hybrid DFT (HSE06) gives OPtS (R3m) a calculated direct gap Eg,dir of 2.519 eV.
DFT (LDA) gives S5TaV (Pm) (at 9 GPa) a DOS near EF (about ±0.2 eV) of 0.533 states/eV per atom.
Stillinger-Weber (force field) predicts that Cd3S2Se2Zn (Pm) (-0.75% uniaxial strain along [010]) has a mean atomic volume of 24.8 Å3/atom.
PBE0 predicts that Ni2GeO4 (Fd-3m) (spins alternating (001) planes) has a net magnetization of 0.00 μ_B/atom.
DFT (PBEsol) predicts that MgO4Zn3 (P3m1) (+1% uniaxial strain along [0001]) has a mean atomic volume of 11.9 Å3/atom.
DFT (PBE) gives HgSe2Sn (R-3m) a mean atomic volume of 25.9 Å3/atom.
SevenNet-0+D3(BJ) (machine-learned potential) gives AuLiO6Ta2 (R3) an elastic modulus C44 of 18.62 GPa, a ν (Hill average) of 0.392, a longitudinal wave velocity of the polycrystalline aggregate of 4.020 km/s, a transverse wave speed cT in a polycrystalline solid of 1.696 km/s and a ΘD (elastic) of 251.6 K.
SevenNet-l3i5 (machine-learned potential) predicts that Mg3O8Zn5 (P3m1) (P3m1 order with 12% unlike pairs) has a ΔHf of -1.89 eV atom⁻¹.
Stillinger-Weber (force field) predicts that Hg2STe (P3m1) has an elastic modulus C44 of 16.16 GPa, a ν (Hill average) of 0.357, a longitudinal wave velocity of the polycrystalline aggregate of 2.994 km/s, a transverse wave speed cT in a polycrystalline solid of 1.413 km/s and a ΘD (elastic) of 154.1 K.
DFT (PBEsol) gives HfZrO4 (P21/c) (+1.5% biaxial strain in the (001) plane) a mean atomic volume of 12.8 Å3/atom.
DFT (LDA) gives 1T-PtSe2 (-4.5% biaxial strain in the (0001) plane, other dimensions held) a DOS near EF (about ±0.2 eV) of 0.283 states/eV per atom.
PET-OMat-S (machine-learned potential) gives HfTaNb2N4 (Pmm2) (-0.5% biaxial strain in the (001) plane) a strain energy of 1.071 meV per atom and an average in-plane stress (tensile positive) of -3.137 GPa.
DFT (PBE) gives MgSe2Zn (P3m1) a ΔHf of -0.97 eV atom⁻¹.
PET-OMAD-S (machine-learned potential) gives GaVC2 (Cm) (+1.5% biaxial strain in the (001) plane) a mean atomic volume of 12.0 Å3/atom.
HSE06@PBE gives AlGaInN3 (Cmc21) (at 2.5 GPa) a calculated electronic band gap of 2.66 eV.
DFT (LDA) gives CaCl2H2Rb2 (P4/mmm) a conduction-band effective mass of 0.90 m_0.
PW91 predicts that Al2GaInN4 (P-4m2) (remark: doubtful: it includes the strain energy of another functional's geometry) has a ΔHf of -0.79 eV atom⁻¹.
PET-OMAD-S (machine-learned potential) gives MoAg (Cmmm) (+2% uniaxial strain along [001]) a lowest zone-centre optic mode frequency (negative when imaginary) of 38.44 1/cm.
DFT (LDA) gives MoN3W2 (I4/mmm) (at 4 GPa) a DOS near EF (about ±0.2 eV) of 0.306 states/eV per atom.
DFT (PBEsol) predicts that MgO3Ti (P4mm) has a mean atomic volume of 12.2 Å3/atom. Experimentally, MgO3Ti (R-3) has a volume of 10.26 Å³/atom (diffraction).
rigid-ion Morse (force field) predicts that CaO6Sn2Sr (P4/mmm) has a lowest zone-centre optic mode frequency (negative when imaginary) of -36.21 1/cm.
DFT (PBE) predicts that Ag3LiO6Rh2 (C2/m) (+4.5% uniaxial strain along [001], other dimensions held) has an average nearest-neighbor distance ⟨dNN⟩ of 2.075 Å, a shortest Rh–neighbor distance in the first coordination shell of 2.015 Å and a longest Rh–X distance (X = first-shell neighbor) of 2.019 Å.
DFT (r2SCAN) gives B2CGeHg (Pmn21) a DOS near EF (about ±0.2 eV) of 0.217 states/eV per atom.
rev-vdW-DF2 gives AlB4N3P2 (Cm) a mean atomic volume of 12.5 Å3/atom.